Simulation summary

| formula | symmetry | system | method | volume [Å^3/atom] | lab value |
|---|---|---|---|---|---|
| SiGeO4 | I-4 | - | MACE-MPA-0 (machine-learned potential) | 16.3 | - |
| InB4NP4 | R3m | - | HISS | 12.5 | - |
| K2PdBr6 | R-3 | - | HSE06+D3(BJ) | 28.6 | - |
| K2PbCd2Te4 | C2/m | - | SevenNet-l3i5 (machine-learned potential) | 37.2 | - |
| Sc5BiSe4 | Immm | (001) plane strained biaxially by +1% | r2SCAN | 22.0 | - |
| Co3Ni2 | P4/mmm | - | PET-OMat-S (machine-learned potential) | 10.8 | - |
| Sc3Ni2Cu | P-3m1 | (0001) plane strained biaxially by -0.8% | HSE06 | 16.1 | - |
| Cu4Zn5 | I4/mmm | - | PBEsol | 12.5 | - |
| rock-salt mercury(II) selenide | - | - | r2SCAN | 23.7 | HgSe (F-43m): volume 28.07 Å³/atom (diffraction) |
| CrRu8 | I4/mmm | - | GAM | 13.5 | - |
| Rb4ZrTiBi4 | I222 | - | r2SCAN+SOC | 44.2 | - |
| β-plumbous oxide | Pbcm | uniaxially strained by -1.6% along [001] | PET-OMAD-S+D3(BJ) (machine-learned potential) | 17.6 | unstrained PbO (Pbcm): volume 19.08 Å³/atom (diffraction) |
| InAlS2 | R-3m | - | PBEsol | 19.8 | - |
| InN | F-43m | at 10 GPa | HSE06 | 14.6 | InN (P63mc) at ambient pressure: volume 15.39 Å³/atom (diffraction) |
| NdMgPO | R-3m | +1.6% biaxial strain in the (11-20) plane | PET-OMat-S (machine-learned potential) | 19.6 | - |
| CsTiSe2 | C2/c | - | r2SCAN | 35.9 | - |